Computed values

formula & space group & system & expt. & method & remark & result \\
\hline
HfTi2Te6 & P-31m & -2% biaxial strain in the (0001) plane & - & r2SCAN+rVV10 & - & calculated bandgap energy 0.0 eV \\
YZrF6 & No. 225 & +1% uniaxial strain along [110] & - & PET-OMAD-S (machine-learned potential) & - & volume per atom 19 Å³ per atom \\
B2NP & No. 115 & - & - & PET-OMat-S (machine-learned potential) & without LO-TO splitting & highest-frequency Γ mode without LO–TO splitting 901 cm⁻¹ \\
YCu2GeSi & I4mm & - & - & hybrid DFT (HSE06) & - & calculated bandgap energy 0.0 eV \\
cubic TiS2 & Fd-3m & - & TiS2 (C2/m): volume = 39.12 Å³/atom (diffraction) & DFT (LDA) & - & volume per atom 18 Å³ per atom \\
Hf2GaC & No. 194 & - & - & MACE-MPA-0 (machine-learned potential) & without LO-TO splitting & highest-frequency Γ mode without LO–TO splitting 447 cm⁻¹ \\
VW3 & No. 225 & - & - & DFT (r2SCAN) & - & density of electronic states g(E) within roughly 0.2 eV on either side of the Fermi level 0.390 states/eV per atom; average electron speed at the Fermi level 7.257 10⁵ m/s; direction-averaged ωp 6.870 eV; orientationally averaged ρλ figure of merit 9.305 10⁻¹⁶ Ω m² \\
Hf2AlC & No. 166 & - & - & DFT (PBEsol) & - & basal-plane resistivity scaling figure of merit (ρ0λ) 13.68 10⁻¹⁶ Ω m²; c-axis resistivity–mean free path product 60.97 10⁻¹⁶ Ω m²; Poisson's ratio (Hill) 0.221; vL (polycrystal) 5.129 km s⁻¹; shear sound speed (polycrystalline) 3.070 km s⁻¹; elastic Debye temperature θD 399.1 K \\
Au2HgSiSe4 & No. 121 & - & - & HISS & - & calculated bandgap energy 0.5 eV \\
C40 VSi2 & P6222 & +2.4% uniaxial strain along [11-20] & unstrained VSi2 (P6422): volume = 12.82 Å³/atom (diffraction) & hybrid DFT (HSE06) & - & volume per atom 13 Å³ per atom \\
KLiO & No. 139 & - & - & DFT (PBEsol) & - & formation energy from the elements -1.4 eV atom⁻¹ \\
MnPdNi4 & No. 216 & - & - & DFT (r2SCAN) & - & net spin moment 1.1 μ_B/atom \\